Calculated properties

crystal  space group  case  method  cell volume per atom [A^3/atom]  experiment
SnZnSSe  P3m1  -  DFT (PBE)  28.6  -
MoSi4Zr  No. 3  -1.6% axial strain in the [001] direction  SevenNet-l3i5 (machine-learned potential)  14.9  -
L12 AlNi3  -  +0.8% axial strain in the [001] direction  DFT (PBEsol)  10.9  -
Cd3SeTe2  No. 164  at a pressure of 4.5 GPa  DFT (PBEsol)  23.9  -
In3Mg3Si2  No. 6  -  DFT (PBE)  23.0  -
ordered ZnS0.5Se0.5  No. 115  -  PET-OMat-S+D3(BJ) (machine-learned potential)  21.0  -
MoRu9  No. 187  -  GFN1-xTB (tight binding)  14.5  -
Li2O3Si  No. 36  -  MACE-MPA-0 (machine-learned potential)  10.2  volume 9.83 Å³/atom (298 K, diffraction)
H3Mg3Sb  No. 221  -  PET-OMat-S (machine-learned potential)  20.7  -
L12 AlCu3  No. 221  -  PET-MAD-S 1.6 (machine-learned potential)  12.1  -
B3N8Ta3  No. 6  -  PET-OMat-S+D3(BJ) (machine-learned potential)  11.1  -
ordered Sn0.5Si0.5O2  No. 7  biaxially strained by -1% in the (001) plane  MACE-MPA-0 (machine-learned potential)  16.0  -